Calculated properties

Compound, Symmetry, Case, Theory, V/N [Å^3/atom], experiment
wurtzite ZnSe, P63mc, -3% uniaxial strain along [11-20], DFT-LDA, 21.5, unstrained ZnSe (P63mc): volume 22.39 Å³/atom (diffraction)
Ni3InSn2, P6/mmm, -, r²SCAN-L, 17.3, -
Mn2MoS2Se4, P3m1, -, rVV10, 19.8, -
Hf3TiSe5Te3, P3m1, +1.6% uniaxial strain along [1-100], rev-vdW-DF2, 26.1, -